Calculated properties

Formula & Symmetry & System & Method & Remark & Result & observed \\
\hline
Ba5As2 & #15 & Sr atom occupying a Ba lattice site (4-fold site), 10% Sr & r²SCAN & - & length of lattice vector a 17.82 Å; cell length b 7.622 Å; lattice constant c 8.730 Å; average nearest-neighbor distance at the 4-coordinate dopant site 3.294 Å; change in average atomic volume -1.915 % & - \\
La6Co6Ni6As11P & #21 & - & r²SCAN & - & length of lattice vector a 5.947 Å; cell length b 17.86 Å; lattice constant c 9.399 Å & - \\
AcScO3 & #74 & Zr atom occupying an Ac lattice site, 1 in 8 & r²SCAN & - & length of lattice vector a 5.798 Å; cell length b 8.154 Å; lattice constant c 5.792 Å; average nearest-neighbor distance at the 5-coordinate dopant site 2.258 Å; change in average atomic volume -1.277 % & - \\
Sc2RuNi & #225 & - & r²SCAN & - & length of lattice vector a 6.337 Å; theoretical density 6.518 g/cc; average nearest-neighbor distance ⟨dNN⟩ 2.744 Å; shortest nearest-neighbor distance 2.744 Å & - \\
ScVAu4 & P4/mmm & Ni substituting for Au (next to 5 Au, 4 Sc and 1 V), 1 in 16 & r²SCAN & - & length of lattice vector a 3.458 Å; lattice constant c 8.598 Å; average nearest-neighbor distance at the 10-coordinate dopant site 2.784 Å; change in average atomic volume -1.792 % & - \\
Ti4TaAl2C3 & R3m & B substituting for C (site 3 of 3), 1 in 12 & r²SCAN & - & length of lattice vector a 3.085 Å; lattice constant c 48.57 Å; average nearest-neighbor distance at the 6-coordinate dopant site 2.159 Å; change in average atomic volume 0.769 % & - \\
tetragonal lanthanum niobate & - & Ga atom occupying a Nb lattice site, 1 in 8 & r²SCAN & - & length of lattice vector a 5.398 Å; lattice constant c 11.66 Å; average nearest-neighbor distance at the 4-coordinate dopant site 1.861 Å; change in average atomic volume 0.030 % & - \\
Au2Ag & I4/mmm & - & r²SCAN & - & length of lattice vector a 2.904 Å; lattice constant c 12.40 Å; theoretical density 15.93 g/cc; average nearest-neighbor distance ⟨dNN⟩ 2.904 Å; shortest nearest-neighbor distance 2.904 Å & - \\
Zr3PdAu2Zn3 & P-62m & - & PBEsol & - & length of lattice vector a 7.434 Å; lattice constant c 3.249 Å; theoretical density 10.36 g/cc; average nearest-neighbor distance ⟨dNN⟩ 2.705 Å; shortest nearest-neighbor distance 2.639 Å & - \\
In5AlP5As & Cm & Se substituting for P (site 1 of 5), 1 in 15 & r²SCAN & - & length of lattice vector a 13.79 Å; cell length b 4.168 Å; lattice constant c 11.78 Å; average nearest-neighbor distance at the 4-coordinate dopant site 2.673 Å; change in average atomic volume 1.338 % & - \\
dititanium carbide & #141 & Gd atom occupying a Ti lattice site, 1 in 16 & PBEsol & - & length of lattice vector a 6.115 Å; lattice constant c 8.644 Å; average nearest-neighbor distance at the 3-coordinate dopant site 2.375 Å; change in average atomic volume 3.472 % & - \\
SrAu2Ga & #194 & - & r²SCAN & - & length of lattice vector a 4.524 Å; lattice constant c 10.63 Å & - \\
HoH2O2Cl & #11 & - & PBEsol & - & length of lattice vector a 6.123 Å; cell length b 3.583 Å; lattice constant c 6.517 Å; theoretical density 5.670 g/cc; average nearest-neighbor distance ⟨dNN⟩ 1.441 Å; conventional-cell β 106.2 deg & a = 6.213, b = 3.622, c = 6.616 Å (single crystal, 140 K, single-crystal X-ray diffraction, on the paper's own axes) \\
BeHg2Te3 & #156 & - & r²SCAN & - & length of lattice vector a 4.424 Å; lattice constant c 22.03 Å & - \\
B1 indium(III) nitride & - & Ga atom occupying an In lattice site, 1 in 16 & r²SCAN & - & length of lattice vector a 4.632 Å; average nearest-neighbor distance at the 6-coordinate dopant site 2.224 Å; change in average atomic volume -1.485 % & - \\
Hf2CoAu & #11 & - & r²SCAN & - & length of lattice vector a 5.516 Å; cell length b 4.181 Å; lattice constant c 6.704 Å; theoretical density 14.40 g/cc; average nearest-neighbor distance ⟨dNN⟩ 2.642 Å; mean separation ⟨d⟩ between hafnium and its 6 closest neighbors 2.742 Å & - \\
Rb4SSe & #166 & Cs atom occupying a Rb lattice site (10-fold site), 1 in 16 & r²SCAN & - & length of lattice vector a 5.612 Å; lattice constant c 27.48 Å; average nearest-neighbor distance at the 10-coordinate dopant site 3.758 Å; change in average atomic volume 0.994 % & - \\
ScAgZrSe4 & #74 & Lu atom occupying a Sc lattice site, 1 in 4 & HSE06 & - & length of lattice vector a 7.934 Å; cell length b 8.029 Å; lattice constant c 11.28 Å; average nearest-neighbor distance at the 6-coordinate dopant site 2.806 Å; change in average atomic volume 1.085 % & - \\
UNi4Zn & #216 & Mg atom occupying a Zn lattice site, 1 in 4 & r²SCAN & - & length of lattice vector a 6.812 Å; average nearest-neighbor distance at the 16-coordinate dopant site 2.862 Å; change in average atomic volume 0.891 % & - \\
RuAsSe & #14 & - & r²SCAN & - & length of lattice vector a 6.103 Å; cell length b 6.088 Å; lattice constant c 6.172 Å; theoretical density 7.991 g/cc; average nearest-neighbor distance ⟨dNN⟩ 2.448 Å; conventional-cell β 112.5 deg & density = 8.11 g/cm³ (arsenopyrite type, 298 K, X-ray density) \\
Pb2HfNbO6 & #107 & - & r²SCAN & - & length of lattice vector a 5.809 Å; lattice constant c 8.183 Å & - \\
wolframite-type nickel molybdate & - & Au atom occupying a Mo lattice site, 1 in 4 & r²SCAN & not the ground state & length of lattice vector a 4.513 Å; cell length b 5.597 Å; lattice constant c 4.929 Å; average nearest-neighbor distance at the 6-coordinate dopant site 2.018 Å; change in average atomic volume -1.073 % & - \\
magnesium tetraboride & #62 & As atom occupying a B lattice site (6-fold site), 1 in 32 & r²SCAN & - & length of lattice vector a 5.524 Å; cell length b 4.447 Å; lattice constant c 7.542 Å; average nearest-neighbor distance at the 6-coordinate dopant site 2.056 Å; change in average atomic volume 4.264 % & - \\
PtAg3 & #221 & Bi atom occupying a Pt lattice site, 1 in 8 & r²SCAN & - & length of lattice vector a 4.084 Å; average nearest-neighbor distance at the 12-coordinate dopant site 2.978 Å; change in average atomic volume 2.442 % & - \\
YPt3As & #107 & - & r²SCAN & - & length of lattice vector a 4.026 Å; lattice constant c 11.27 Å; theoretical density 13.62 g/cc; average nearest-neighbor distance ⟨dNN⟩ 2.513 Å; shortest nearest-neighbor distance 2.334 Å & - \\
RuIr3Co3 & #176 & Pd atom occupying a Ru lattice site, 1 in 4 & PBEsol & - & length of lattice vector a 6.930 Å; lattice constant c 4.202 Å; average nearest-neighbor distance at the 12-coordinate dopant site 2.616 Å; change in average atomic volume 0.551 % & - \\
mercuric selenide & - & two-dimensional crystal & r²SCAN & - & length of lattice vector a 4.197 Å; cell length b 6.057 Å; separation of the outermost nuclei along the surface normal 2.823 Å & - \\
UAsTe & #129 & Se atom occupying a Te lattice site, 1 in 8 & PBEsol & - & length of lattice vector a 4.048 Å; lattice constant c 8.647 Å; average nearest-neighbor distance at the 5-coordinate dopant site 3.022 Å; change in average atomic volume -1.248 % & - \\
Ta4Mo3Ir & #47 & - & r²SCAN & - & length of lattice vector a 3.226 Å; cell length b 4.527 Å; lattice constant c 9.028 Å & - \\
RbSn2Br5 & #69 & K atom occupying a Rb lattice site, 1 in 4 & r²SCAN & - & length of lattice vector a 11.96 Å; cell length b 11.97 Å; lattice constant c 14.92 Å; average nearest-neighbor distance at the 10-coordinate dopant site 3.606 Å; change in average atomic volume -0.948 % & - \\
Mg5Pd & #157 & - & r²SCAN & - & length of lattice vector a 5.290 Å; lattice constant c 4.811 Å & - \\
L12 TiIr3 & Pm-3m & - & r²SCAN & - & length of lattice vector a 3.857 Å; theoretical density 18.07 g/cc; average nearest-neighbor distance ⟨dNN⟩ 2.728 Å; mean separation ⟨d⟩ between iridium and its 12 closest neighbors 2.728 Å & a = 3.845 Å (diffraction) \\